Computed values

## Al₅GaSb₆ (R3)
LDA results
calculated widest band gap in the vicinity of the Fermi level: 0.658 eV
calculated occupied-unoccupied gap: 0.658 eV

## Pb2SSe (Pmmm)
r2SCAN+rVV10 results
calculated widest band gap in the vicinity of the Fermi level: 0.518 eV
calculated occupied-unoccupied gap: 0.518 eV
measured: PbS0.5Se0.5 (alloy, Fm-3m): band gap = 0.33 eV (300 K)

## Al₄In₄As₃Sb₅ (Cm)
HSE06 results
calculated widest band gap in the vicinity of the Fermi level: 0.888 eV
calculated occupied-unoccupied gap: 0.888 eV

## CuKS (Pnma), Cd at the Cu position, 1/8 substitution
RS-DDH results
calculated widest band gap in the vicinity of the Fermi level: 1.727 eV
calculated occupied-unoccupied gap: 1.429 eV
total magnetic moment per cell: 1 Bohr magnetons
maximum spin magnetic moment on a single atom: 0.162 Bohr magnetons

## AlIn₂N₃ (P6₃mc), Ga at the Al position, 1/8 substitution
r2SCAN results
calculated widest band gap in the vicinity of the Fermi level: 0.780 eV
calculated occupied-unoccupied gap: 0.780 eV

## InVF₃ (Pm-3m)
HSE06 results
calculated widest band gap in the vicinity of the Fermi level: 2.305 eV
calculated occupied-unoccupied gap: 2.305 eV
maximum spin magnetic moment on a single atom: 2.452 Bohr magnetons

## SrSiV₂O₈ (P-3), neutral O vacancy (3-fold site), 36-atom simulation cell
vdW-DF-C09 results
calculated widest band gap in the vicinity of the Fermi level: 2.277 eV
calculated occupied-unoccupied gap: 0.252 eV

## ilmenite cadmium metastannate (R-3), Re at the Cd position, 1/8 substitution
PBEsol results
remark: doubtful: the moment doesn't fit the electron count, so bands are partly filled on this k-mesh
calculated widest band gap in the vicinity of the Fermi level: 0.930 eV
calculated occupied-unoccupied gap: 0.000 eV
measured: undoped CdSnO3 (ilmenite, R-3): band gap = 3.07 eV

## CuKSe (P6₃/mmc), neutral Se vacancy, 24-atom simulation cell
TM results
calculated widest band gap in the vicinity of the Fermi level: 0.233 eV
calculated occupied-unoccupied gap: 0.233 eV

## Ga₄CaO₇ (C2/c), C at the O position (site 1 of 4), 1/14 substitution
LC-ωPBE results
calculated widest band gap in the vicinity of the Fermi level: 8.152 eV
calculated occupied-unoccupied gap: 8.152 eV
total magnetic moment per cell: 2 Bohr magnetons
maximum spin magnetic moment on a single atom: 1.107 Bohr magnetons

## SnMn₂MgO₆ (R3), H at the O position (site 1 of 2), 1/24 substitution
r2SCAN results
calculated widest band gap in the vicinity of the Fermi level: 0.351 eV
calculated occupied-unoccupied gap: 0.351 eV

## Tl₂MgSiTe₄ (I-42m), neutral Si vacancy, 32-atom simulation cell
evGW@r2SCAN results
calculated widest band gap in the vicinity of the Fermi level: 1.309 eV
calculated occupied-unoccupied gap: 1.309 eV

## CuZrBr6 (C2), neutral H interstitial, 32-atom cell
HISS results
calculated widest band gap in the vicinity of the Fermi level: 1.633 eV
total magnetic moment per cell: 3 Bohr magnetons
maximum spin magnetic moment on a single atom: 0.598 Bohr magnetons

## MgCd5S2Te4 (P1)
DD-r2SCANH+SOC results
calculated widest band gap in the vicinity of the Fermi level: 1.413 eV
calculated occupied-unoccupied gap: 1.413 eV

## KNaTiF6 (P312), neutral O interstitial, 27-atom cell
HSE06 results
calculated widest band gap in the vicinity of the Fermi level: 5.195 eV
calculated occupied-unoccupied gap: 5.195 eV

## HP-clinoenstatite magnesium metasilicate, C at the Si position, 12.5% C doping
HSE06 results
calculated widest band gap in the vicinity of the Fermi level: 6.714 eV
calculated occupied-unoccupied gap: 6.714 eV
measured: undoped MgSiO3 (enstatite, Pbca): band gap = 8.8 eV (300 K, normal-incidence specular reflectance)

## Ga₇P₂As₅ (Cm), neutral Ga vacancy (site 5 of 7), 28-atom simulation cell
HSE06 results
calculated widest band gap in the vicinity of the Fermi level: 1.252 eV
calculated occupied-unoccupied gap: 0.000 eV

## Mg5P8 (C2/m), Sc substituting for Mg (site 3 of 3), 1 in 10
optB88-vdW results
calculated widest band gap in the vicinity of the Fermi level: 0.602 eV
calculated occupied-unoccupied gap: 0.000 eV

## CuAuTeSe₃ (P2₁/m)
HSE06 results
remark: doubtful
calculated widest band gap in the vicinity of the Fermi level: 0.399 eV
calculated occupied-unoccupied gap: 0.399 eV

## Cs₂SeS₂ (Cmc2₁), Cl at the S position, 1/12 substitution
HSE06 results
calculated widest band gap in the vicinity of the Fermi level: 1.168 eV
calculated occupied-unoccupied gap: 1.168 eV
total magnetic moment per cell: 1 Bohr magnetons
maximum spin magnetic moment on a single atom: 0.283 Bohr magnetons

## alpha-copper(II) orthovanadate (P-1), Be at the Cu position (5-fold site), 1/6 substitution
EV93 results
remark: doubtful: the moment doesn't fit the electron count, so bands are partly filled on this k-mesh
calculated widest band gap in the vicinity of the Fermi level: 0.787 eV
calculated occupied-unoccupied gap: 0.000 eV
measured: undoped Cu3V2O8 (P-1): band gap = 2.18 eV (powder, diffuse reflectance)

## orthorhombic silicon disulfide (Ibam), I at the S position, 1/24 substitution
LDA results
calculated widest band gap in the vicinity of the Fermi level: 1.948 eV
calculated occupied-unoccupied gap: 0.021 eV

## CrY₃Mg₂S₈ (R-3m), neutral Mg vacancy, 28-atom simulation cell
HSE06 results
calculated widest band gap in the vicinity of the Fermi level: 1.238 eV
calculated occupied-unoccupied gap: 0.000 eV
total magnetic moment per cell: 4 Bohr magnetons
maximum spin magnetic moment on a single atom: 3.062 Bohr magnetons

## orthorhombic cadmium diphosphide, Zn at the Cd position, 1/8 substitution
HSE06 results
calculated widest band gap in the vicinity of the Fermi level: 2.068 eV
calculated occupied-unoccupied gap: 2.068 eV
measured: undoped CdP2 (P43212): band gap = 2.06 eV (single crystal, 300 K)